First-principles data

Q: What does revTPSS give for kagome metal Bi5Ti3Cs?
A: The lattice constant a is 5.770 angstrom and the c is 9.493 angstrom.

Task: estimate the DFT (PBE) result for tetragonal bismuth oxychloride.
Answer: lattice constant a 3.911 angstrom and c 8.156 angstrom
Experimentally, BiOCl (P4/nmm) has a = 3.89, c = 7.36 Å (PbFCl type).

Task: estimate the r2SCAN+D4 result for matlockite-type barium fluorochloride.
Answer: lattice constant a 4.391 angstrom and c 7.221 angstrom
Measurements on it find a = 4.416, c = 7.248 Å (diffraction).

Task: estimate the HSE06+D3 result for L12 Pt3Co.
Answer: lattice constant a 3.831 angstrom
When it is measured, a = 3.831 Å (ordered Cu3Au type).

Q: What does r2SCAN meta-GGA give for spinel manganese ferrite (No. 227)?
A: The lattice constant a is 8.465 angstrom.
In experiments on MnFe2O4 (Fd-3m), a = 8.511 Å (spinel).

Q: What does DFT (PBEsol) give for SnMgSrSe4 (No. 43)?
A: The lattice constant a is 21.585 angstrom, the lattice parameter b is 21.843 angstrom and the c is 13.335 angstrom.
Experimentally, it has a = 21.76, b = 21.858, c = 13.406 Å (293 K, diffraction, on the paper's own axes).

Q: What does revPBE+D3 give for Bi4GeTe7 (No. 164)?
A: The lattice constant a is 4.318 angstrom and the c is 23.432 angstrom.
Measurements on Bi4GeTe7 (P-3m1) find a = 4.352, c = 23.925 Å (hexagonal).

Q: What does vdW-DF-cx give for InCsTe2 (No. 15)?
A: The lattice constant a is 12.321 angstrom, the lattice parameter b is 12.321 angstrom, the c is 18.198 angstrom and the ∠(a, c) is 99.70 deg.

Task: estimate the BLYP result for Na2SiO3 (sodium metasilicate) (No. 36).
Answer: lattice constant a 10.657 angstrom, lattice parameter b 6.181 angstrom and c 4.914 angstrom
In the lab, it shows a = 10.43, b = 6.02, c = 4.81 Å (diffraction, on the paper's own axes).

Task: estimate the DFT (PBE) result for cubic rubidium borohydride (No. 216).
Answer: lattice constant a 7.035 angstrom

Q: What does r2SCAN meta-GGA give for rock-salt sodium iodide?
A: The lattice constant a is 6.476 angstrom.
As measured, it has a = 6.475 Å (rock salt).

Q: What does vdW-DF2 give for gamma'-molybdenum monocarbide (No. 194)?
A: The lattice constant a is 3.091 angstrom and the c is 10.825 angstrom.
When it is measured, a = 2.932, c = 10.97 Å (γ′, hexagonal, x-ray diffraction).

Task: estimate the r2SCAN meta-GGA result for Rb2CO3 (rubidium carbonate) (No. 14).
Answer: lattice constant a 5.865 angstrom, lattice parameter b 10.017 angstrom, c 7.435 angstrom and ∠(a, c) 98.26 deg

Task: estimate the DFT-LDA result for Heusler AlZrNi2.
Answer: lattice constant a 5.999 angstrom
Experimentally, it has a = 6.12 Å.

Q: What does DFT-LDA give for Lu5Ge3 (P63/mcm)?
A: The lattice constant a is 8.092 angstrom and the c is 6.028 angstrom.
Measurements on it find a = 8.24, c = 6.17 Å (hexagonal).

Task: estimate the SCAN result for hexagonal phosphorus pentoxide (No. 161).
Answer: lattice constant a 10.417 angstrom and c 13.607 angstrom
Experiment gives it a = 10.31, c = 13.3 Å (M-P2O5 (molecular lattice, P4O10 molecules), single crystal, X-ray diffraction).

Q: What does vdW-DF-cx give for InBr (Cmcm)?
A: The lattice constant a is 4.457 angstrom, the lattice parameter b is 12.129 angstrom and the c is 4.551 angstrom.
Experiment gives InBr (Cmcm) a = 4.46, b = 12.39, c = 4.73 Å (diffraction, on the paper's own axes).

Task: estimate the SCAN result for ferroelectric lithium tantalate.
Answer: lattice constant a 5.121 angstrom and c 13.779 angstrom
When LiTaO3 (R3c) is measured, a = 5.154, c = 13.781 Å (single crystal, 298 K, congruent composition).

Task: estimate the optB88-vdW result for W18O49 (violet tungsten oxide) (No. 10).
Answer: lattice constant a 14.134 angstrom, lattice parameter b 3.811 angstrom, c 17.830 angstrom and ∠(a, c) 110.57 deg
When it is measured, a = 18.318, b = 3.783, c = 14.028 Å (diffraction structure refinement, on the paper's own axes).

Task: estimate the rev-vdW-DF2 result for tetragonal perovskite barium titanate.
Answer: lattice constant a 3.979 angstrom and c 4.082 angstrom
In the lab, it shows a = 3.992 Å (perovskite).

Q: What does HSE06+D3 give for BaNiF4 (Cmc21)?
A: The lattice constant a is 4.137 angstrom, the lattice parameter b is 14.456 angstrom and the c is 5.788 angstrom.
Experiment gives it a = 4.14 Å (on the paper's own axes).

Q: What does OFR2 give for ErSi2 (P6/mmm)?
A: The lattice constant a is 4.059 angstrom and the c is 3.849 angstrom.
In the lab, it shows a = 3.78 Å (hexagonal).

Q: What does r2SCAN+D4 give for β-magnesium molybdate?
A: The lattice constant a is 10.260 angstrom, the lattice parameter b is 9.243 angstrom, the c is 7.027 angstrom and the ∠(a, c) is 107.27 deg.

Task: estimate the DFT-LDA result for FeB-type TiSi (Pnma).
Answer: lattice constant a 6.401 angstrom, lattice parameter b 3.590 angstrom and c 4.925 angstrom
In the lab, it shows a = 6.55, b = 3.64, c = 4.99 Å (published cell of synthetic TiSi, on the paper's own axes).